- ZrGa3 (I4/mmm): DFT-PBE V/N 17.6 Å3/atom; vs lab value: volume 17.21 Å³/atom (diffraction)
- wurtzite indium antimonide, biaxial ε_∥ = -0.5%, (0001) plane: DFT-PBEsol V/N 34.4 Å3/atom; vs lab value: unstrained InSb (F-43m): volume 33.98 Å³/atom (diffraction)
- dhcp aluminum, P = 6 GPa: MEAM (force field) V/N 15.5 Å3/atom; vs lab value: Al (Fm-3m) at ambient pressure: volume 16.60 Å³/atom (diffraction)
- SnMg2PCl3 (P4/mmm): DFT (LDA) V/N 21.9 Å3/atom
- CuCoSi2 (Pmc21): DFT-PBEsol V/N 12.2 Å3/atom
- theta-CuGa2: DFT-PBE V/N 17.2 Å3/atom; vs lab value: volume 15.59 Å³/atom (diffraction)
- Ni3Pd3GeSi2 (Pm): MACE-MPA-0 (machine-learned potential) V/N 13.2 Å3/atom
- In3Ni2 (P-3m1), P = 9 GPa: PET-OMat-S (machine-learned potential) V/N 16.8 Å3/atom; vs lab value: In3Ni2 (P-3m1) at ambient pressure: volume 17.65 Å³/atom (diffraction)
- In2Sb2Se3Te3 (Imm2), uniaxial [001] strain of -1%: PET-MAD-S 1.6 (machine-learned potential) V/N 28.4 Å3/atom
- InGa2AlSb4 (R3m), +1% biaxial strain in the (11-20) plane: DFT-PBE V/N 32.1 Å3/atom
- Pb3SeTe2 (P-3m1): PET-OMAD-S (machine-learned potential) V/N 31.7 Å3/atom
- WMo3S8 (Imm2), -1% biaxial strain in the (010) plane: MACE-MPA-0+D3(BJ) (machine-learned potential) V/N 17.6 Å3/atom
- Zn2CdMgO4 (R3m), biaxial ε_∥ = +1.5%, (11-20) plane: DFT-PBEsol V/N 13.0 Å3/atom
- bcc magnesium: PBE+D3(BJ) V/N 21.6 Å3/atom; vs lab value: Mg (P63/mmc): volume 23.24 Å³/atom (diffraction)
- MoTi5N6 (C2/m): PET-MAD-S 1.6 (machine-learned potential) V/N 9.6 Å3/atom
- SrIr2 (Fd-3m): PET-MAD-S 1.6 (machine-learned potential) V/N 19.1 Å3/atom
- ordered Ge0.75Sn0.25 (P-4m2), biaxial ε_∥ = -1%, (100) plane: rSCAN V/N 25.5 Å3/atom
- Bi2NiCoIn2 (R3m): DFT-PBE V/N 22.4 Å3/atom
- Sn2SiC (R3m), P = 4 GPa: rVV10 V/N 20.0 Å3/atom
- AlGaInP3 (P3m1), biaxial ε_∥ = +1%, (10-10) plane: GFN1-xTB (tight binding) V/N 23.4 Å3/atom
- ordered Mg0.5Hg0.5Cl2 (P-4m2), P = 4 GPa: PBEsol+D3(BJ) V/N 21.0 Å3/atom
- CsCl-type RuSi (Pm-3m): DFT-PBEsol V/N 12.3 Å3/atom
- Sn2Pb3S2Se3 (R-3m), biaxial ε_∥ = +1%, (10-10) plane: DFT-PBE V/N 28.3 Å3/atom
- VSi2 (I4/mmm): DFT (LDA) V/N 12.3 Å3/atom; vs lab value: VSi2 (P6422): volume 12.82 Å³/atom (diffraction)